Task: estimate the r²SCAN result for ThIr2Be2 (#139) (without spin polarization).
Answer: cell volume per atom 15.6 Å^3/atom

Task: estimate the r2SCAN+rVV10 result for NaLi2AlF6 (#4) (without spin polarization).
Answer: cell volume per atom 9.6 Å^3/atom

Q: What does PBE give for YCoSn (#62)?
A: The cell volume per atom is 20.5 Å^3/atom.

Q: What does r2SCAN+U give for MnCrO4 (P21/c)?
A: The cell volume per atom is 9.4 Å^3/atom.
Experimentally, MnCrO4 (Cmcm) has a volume of 12.84 Å³/atom (298 K, diffraction).

Task: estimate the r²SCAN result for SrGa2H2 (#164).
Answer: cell volume per atom 15.7 Å^3/atom
As measured, SrGa2H2 (P-3m1) has a volume of 15.71 Å³/atom (diffraction).

Task: estimate the r²SCAN result for KMoF4 (#12).
Answer: cell volume per atom 17.0 Å^3/atom

Q: What does r²SCAN give for GdCu6O8I (#225)?
A: The cell volume per atom is 12.5 Å^3/atom.

Q: What does r²SCAN give for Tl3AuTeO5 (#2)?
A: The cell volume per atom is 17.8 Å^3/atom.

Q: What does r²SCAN give for PbHgF6 (#148)?
A: The cell volume per atom is 16.0 Å^3/atom.

Task: estimate the PBE result for ScHf2B2O (#65).
Answer: cell volume per atom 12.6 Å^3/atom

Q: What does r2SCAN+rVV10 give for Cs2NaFeBr6 (#225)?
A: The cell volume per atom is 31.7 Å^3/atom.

Task: estimate the HSE06 result for LiSrBi (P-62m).
Answer: cell volume per atom 29.8 Å^3/atom

Task: estimate the r²SCAN result for RbFe(OH)F3 (#62).
Answer: cell volume per atom 13.4 Å^3/atom

Task: estimate the PBE result for CsGdCdTe3 (#63).
Answer: cell volume per atom 39.7 Å^3/atom
In the lab, CsGdCdTe3 (Cmcm) shows a volume of 37.29 Å³/atom (293 K, diffraction).

Task: estimate the r2SCAN+rVV10 result for NaLiB2O4 (I-4).
Answer: cell volume per atom 7.8 Å^3/atom

Task: estimate the r2SCAN+U result for Li2Cr5O7 (#2).
Answer: cell volume per atom 9.6 Å^3/atom